First-principles data

Measurements on CuInO2 (R-3m) at ambient pressure find a volume of 13.60 Å³/atom (diffraction). Calculations on 2H delafossite copper indium oxide (at a pressure of 2 GPa) with GGA-PBEsol yield a V/N of 13 Å^3/atom.

Calculations on hcp cadmium metal [P6$_3$/mmc] with GGA-PBEsol (remark: without LO-TO splitting) yield a highest optical phonon frequency at Γ of 118 cm-1.

Calculations on YP$_6$ [Pm$\bar{3}$m] with PET-OMat-S (machine-learned potential) yield an E$_f$ of 0.8 eV atom⁻¹.

Experimentally, ZrIr3 (Pm-3m) has a = 3.94 Å (diffraction). With GGA-PBEsol, we obtain for L12 ZrIr3 [Pm-3m] an a of 3.933 Å, a ρ of 18.23 g cm⁻³ and a ⟨d$_{NN}$⟩ of 2.781 Å.

With GGA-PBEsol, we obtain for ordered Cd$_{0.5}$Zn$_{0.5}$S [P$\bar{4}$m2] (under biaxial strain of +2.4% in the (001) plane) (remark: without LO-TO splitting) a highest optical phonon frequency at Γ of 295 cm-1.

Calculations on AuGaO$_2$ [R$\bar{3}$m] with PET-OMAD-S (machine-learned potential) yield a V/N of 12 Å^3/atom.

Experiment gives LaZn5 (P6/mmm) a volume of 18.36 Å³/atom (296 K, diffraction). Calculations on LaZn5 [P6/mmm] with LDA yield a V/N of 17 Å^3/atom.

In experiments on CsF (Fm-3m), the highest zone-centre phonon is 127 cm⁻¹ (film, far-infrared transmission). Calculations on NaCl-type cesium fluoride with GGA-PBEsol (remark: without LO-TO splitting) yield a highest optical phonon frequency at Γ of 115 cm-1.

With PET-OMat-S (machine-learned potential), we obtain for ordered Hf$_{0.5}$Ti$_{0.5}$B [P4/mmm] (remark: without LO-TO splitting) a highest optical phonon frequency at Γ of 613 cm-1.

With LDA, we obtain for delta-titanium dihydride [Fm$\bar{3}$m] a density of states N(E) averaged over approximately E$_F$ ± 0.2 eV of 0.558 states/eV per atom, an average electron speed at the Fermi level of 1.959 10⁵ m/s, a Drude plasma energy ħω_p averaged over directions of 3.014 eV and an orientation-averaged ρλ product of 10.41 10⁻¹⁶ Ω m².

With optB86b-vdW, we obtain for TaVN$_2$ [P$\bar{6}$m2] a V/N of 10 Å^3/atom.

With GGA-PBEsol, we obtain for B2 TiRu [Pm-3m] (+3% biaxial strain in the (110) plane, other dimensions held) (remark: without LO-TO splitting) a highest optical phonon frequency at Γ of 205 cm-1.

With WC, we obtain for BP [P63/mmc] a density of states N(E) averaged over approximately E$_F$ ± 0.2 eV of 0.270 states/eV per atom, an average electron speed at the Fermi level of 10.47 10⁵ m/s and a total energy per atom referenced to the zinc-blende (B3) structure of 1146 meV per atom.

Experimentally, unstrained Si (Fd-3m) has a smallest direct gap of 3.4 eV (298 K, at Γ). With GW (G₀W₀@PBE), we obtain for hexagonal diamond silicon [P6$_3$/mmc] (under biaxial strain of +2% in the (0001) plane) a calculated minimum direct band gap of 1.272 eV.

With PET-OMAD-S (machine-learned potential), we obtain for AgAl [I4$_1$/amd] an elastic stiffness coefficient c$_{44}$ of 13.53 GPa, a Hill-averaged Poisson ratio of 0.403, a speed of sound (longitudinal, polycrystalline) of 4.261 km s⁻¹, a transverse elastic wave velocity in the polycrystal of 1.715 km s⁻¹ and an elastic Debye temperature θ$_D$ of 228.9 K.

With GGA-PBEsol, we obtain for InAl$_2$BN$_4$ [P$\bar{4}$2m] (-1% uniaxial strain parallel to [001]) a speed of sound (longitudinal, polycrystalline) of 8.769 km s⁻¹, a transverse elastic wave velocity in the polycrystal of 4.950 km s⁻¹ and an elastic Debye temperature θ$_D$ of 756.6 K.